Simulation summary

DFT-PBEsol gives ordered Ga₀.₂Al₀.₈As (space group R3m) a volume of 22.9 Å³/atom.
SevenNet-l3i5 (machine-learned potential) predicts that Zn₄PtMn₃ (space group Cmmm) has a lowest optical phonon at the zone centre (negative if imaginary) of 57.88 cm⁻¹.
DFT-r2SCAN gives ordered W₀.₆₂₅Mo₀.₃₇₅ (space group P2) (under an applied pressure of 16 GPa) a volume of 15.1 Å³/atom.
When LaTaO4 (Cmc21) is measured, the volume is 13.70 Å³/atom (diffraction). PET-OMat-S+D3(BJ) (machine-learned potential) predicts that LaTaO4 (space group P2/c) has a volume of 13.8 Å³/atom.
DFT-PBE gives ZnFe2HfO6 (space group R3) a volume of 11.0 Å³/atom.
DFT-PBE predicts that WS3 (space group Pm-3m) has a volume of 25.7 Å³/atom.
DFT-PBEsol gives Cs2PtH6 (space group Fm-3m) a Poisson's ratio (Hill average) of 0.323, a longitudinal speed of sound in a polycrystal of 2.180 km/s, a transverse speed of sound in a polycrystal of 1.115 km/s and an elastic Debye temperature of 138.9 K.
DFT-r2SCAN predicts that Zn₅MgSTe₅ (space group P3m1) has a mean electron mass of 0.22 m_e.
Experiment gives Mo2Hf (Fd-3m) a volume of 18.13 Å³/atom (diffraction). DFT-PBE gives Mo₂Hf (space group Fd-3m) a volume of 18.1 Å³/atom.
r²SCAN+rVV10 predicts that Y₂GaN₃ (space group P3m1) has a mean electron mass of 0.21 m_e.
rev-vdW-DF2 gives ReMo₃S₈ (space group Imm2) (+2% biaxial strain parallel to (010), zero out-of-plane strain) a calculated band gap of 0.00 eV.
DFT-PBEsol predicts that NbTaLi₂S₆ (space group P4/m) (under an applied pressure of 6 GPa) has a density of states within about 0.2 eV of the Fermi level of 0.218 states/eV per atom.